Compound; Space group; System; Theory; Remark; Result; lab value
Mg4Se3S; P-43m, #215; -; DFT (r2SCAN); -; bulk modulus 52 GPa; -
MoIr; Pm-3m, #221; -; DFT (r2SCAN); -; "density 15.62 g/cm³; mean distance to the nearest neighbour 2.710 Å; lattice constant a 3.129 Å; shortest distance from Ir to another atom 2.710 Å"; -
C3S2; Cmce; -; PBE0; -; computed band gap 3.58 eV; -
Ta2FeZn; P4/mmm, #123; -; RPA@r2SCAN; doubtful: it includes the strain energy of another functional's geometry; formation energy 0.03 eV/atom; -
MgTaRh2; Fm-3m; -; PET-OMat-S (machine-learned potential); -; volume 15.6 Å³/atom; -
SnSi8C; R3m, #160; at 9 GPa; DFT (r2SCAN); -; volume 17.8 Å³/atom; -
Ti3Zr3VBi2; P-62m, #189; -; hybrid DFT (HSE06); -; computed band gap 0.00 eV; -
MgHg4S5; P3m1, #156; P3m1 order with 20% unlike pairs; SevenNet-0+D3(BJ) (machine-learned potential); -; formation energy -0.45 eV/atom; -
VRhCoIr; Pmmm; +1.6% biaxial strain in the (001) plane; DFT (r2SCAN); -; "lattice constant a 3.664 Å; lattice constant b 3.802 Å; lattice constant c 3.717 Å; density 12.99 g/cm³; mean distance to the nearest neighbour 2.610 Å; shortest distance from Co to its first shell of neighbours 2.610 Å"; -
Nb3Cr2Mo3; Immm; on the lattice of Nb3W2Mo3; DFT (r2SCAN); -; computed band gap 0.00 eV; -
LuVNO; P4/mmm; -; PBEsol+DMFT; -; "largest lasting moment of a d shell in the paramagnet 2.821 μB; largest instantaneous moment of a d shell 2.928 μB"; -
InGaS3; P61, #169; -4.5% uniaxial strain along [0001]; HSE12s; -; computed band gap 3.33 eV; unstrained InGaS3 (P61): band gap 2.73 eV (imaging spectroscopic ellipsometry)